{"formula": "Pb2Cd3SnSe6", "sg": "P3m1", "xc": "PET-OMAD-S (machine-learned potential)", "cell volume per atom [Å3/atom]": 25}
{"formula": "GaAl4N5", "sg": "I4/m", "case": "-4.5% uniaxial strain along [100]", "xc": "DFT-r2SCAN", "cell volume per atom [Å3/atom]": 8}
{"formula": "Al2In3BAs6", "sg": "#156", "xc": "DFT-r2SCAN", "cell volume per atom [Å3/atom]": 24}
{"formula": "AlGa3Co4", "sg": "#166", "case": "at 4.5 GPa", "xc": "DFT-r2SCAN", "cell volume per atom [Å3/atom]": 11}
{"formula": "Al4Ga2P3Sb3", "sg": "#115", "case": "(001)-plane biaxial strain: -1.2%", "xc": "DFT-HSE06", "cell volume per atom [Å3/atom]": 24}
{"formula": "SnAg2BeSe4", "sg": "#121", "xc": "DFT-r2SCAN", "cell volume per atom [Å3/atom]": 24}
{"formula": "CaBa2S3", "sg": "#164", "xc": "DFT-r2SCAN", "cell volume per atom [Å3/atom]": 30}
{"formula": "SiO2", "sg": "P212121", "case": "-1% biaxial strain in the (001) plane", "xc": "non-SCC DFTB (tight binding)", "cell volume per atom [Å3/atom]": 13, "measured": "unstrained SiO2 (P212121): volume = 15.57 Å³/atom (diffraction)"}